{"compound": "FeRhPdSn", "space_group": "F-43m", "system": "at 15 GPa", "method": "PBEsol", "volume [Å³/atom]": 14}
{"compound": "CdNiBa2C6", "space_group": "No. 225", "method": "PBE", "density of states within about 0.2 eV of the Fermi level [states/eV per atom]": 1.180, "largest spin moment on one atom [μB]": 0.000}
{"compound": "MnP-type platinum silicide", "system": "+0.8% uniaxial strain along [001]", "method": "PBE", "volume [Å³/atom]": 15, "experiment": "unstrained PtSi (Pnma): volume 14.95 Å³/atom (diffraction)"}
{"compound": "HfSi2", "space_group": "I4/mmm", "method": "PBEsol", "volume [Å³/atom]": 16, "experiment": "HfSi2 (Cmcm): volume 16.23 Å³/atom (diffraction)"}
{"compound": "InScY2N4", "space_group": "No. 119", "method": "PBEsol", "formation energy [eV/atom]": -1.4}
{"compound": "Pd3Co5Fe8", "space_group": "No. 35", "system": "+3% biaxial strain in the (001) plane, other dimensions held", "method": "PET-OMat-S (machine-learned potential)", "energy relative to the unstrained cell [meV/atom]": 25.07, "mean in-plane stress, positive in tension [GPa]": 10.01}
{"compound": "SnSi5Ge6", "space_group": "No. 5", "method": "AM05", "remark": "doubtful", "electron effective mass [m_e]": 0.28}
{"compound": "GaAlN2", "space_group": "P3m1", "system": "+3% uniaxial strain along [0001], other dimensions held", "method": "r²SCAN", "calculated band gap [eV]": 3.0}
{"compound": "CuNiCo", "space_group": "No. 8", "system": "-3% uniaxial strain along [010]", "method": "MACE-MPA-0 (machine-learned potential)", "volume [Å³/atom]": 11}
{"compound": "Ti3W3ZrHfSi8", "space_group": "No. 25", "system": "+2.4% biaxial strain in the (001) plane, other dimensions held", "method": "PBE", "mean distance to the nearest neighbour [Å]": 2.665, "shortest distance from Zr to its first shell of neighbours [Å]": 2.796, "longest distance from Zr to its first shell of neighbours [Å]": 3.212}
{"compound": "InGa3TeSe3", "space_group": "P3m1", "system": "+1.5% biaxial strain in the (0001) plane", "method": "PET-OMAD-S+D3(BJ) (machine-learned potential)", "remark": "without LO-TO splitting", "highest zone-center phonon [cm-1]": 289}
{"compound": "GeSi4C5", "space_group": "No. 156", "method": "PBEsol", "hole mass (harmonic mean over directions) [m_e]": 0.556}